First-principles data

Calculations on TaHfCN (R3m, No. 160) with r²SCAN yield a density of states within about 0.2 eV of the Fermi energy of 0.280 states/eV per atom and an average band velocity magnitude at E_F of 8.064 10⁵ m/s.

Calculations on Sc2InGaO6 (R-3, No. 148) (R-3 order with 100% unlike pairs) with PBEsol yield an average volume per atom of 11.4 Å³ per atom.

Calculations on ReRu (P3m1) with MACE-MPA-0 (machine-learned potential) yield an enthalpy of formation of -0.05 eV atom⁻¹.

With PBEsol, we obtain for cubic NbC a density of 7.922 g/cm3, a nearest-neighbor distance averaged over all atoms of 2.224 Å, a lattice parameter along the a axis of 4.447 Å and an average Nb-site bond length (6 nearest neighbors) of 2.224 Å. Measurements on it find a density of 7.78 g/cm³ (theoretical density) and a = 4.44 Å (NaCl type).

Calculations on a two-dimensional structure of H2FeO2 (-0.5% biaxial strain in its plane) with HSE06 yield a magnetic moment of 0.80 μB per atom.

Calculations on CaMnN2 (P63/mmc, No. 194) (spins alternating (0001) planes) with PBE yield an average volume per atom of 10.9 Å³ per atom.

Calculations on SnAl7 (P4/mmm, No. 123) with r²SCAN yield a bulk modulus B_0 of 78 GPa.

Calculations on KLiTaNbO6 (R3, No. 146) with MACE-MPA-0 (machine-learned potential) yield an enthalpy of formation of -2.68 eV atom⁻¹.

Calculations on Ba2ZnN2 (I4/mmm, No. 139) (-2% biaxial strain in the (100) plane) with LDA (remark: without LO-TO splitting) yield a top zone-centre optical mode of 678 cm^-1.

Calculations on willemite-II Si3N4 (-4.5% biaxial strain in the (110) plane) with PBE yield a calculated electronic band gap of 3.66 eV. As measured, unstrained Si3N4 (amorphous) has a band gap of 5.0 eV (stoichiometric).

Calculations on zinc-blende InAs (+3% biaxial strain in the (110) plane, other dimensions held) with AM05 (remark: without LO-TO splitting) yield a top zone-centre optical mode of 200 cm^-1. In experiments on unstrained InAs (F-43m), the highest zone-centre phonon is 215 cm⁻¹ (polycrystal, far-infrared reflectivity).

With PET-MAD-S 1.6 (machine-learned potential), we obtain for HfZr3N4 (P4/mmm, No. 123) (-2.4% biaxial strain in the (001) plane) an energy relative to the unstrained structure of 25.58 meV per atom and a mean in-plane normal stress in the tension-positive convention of -15.13 GPa.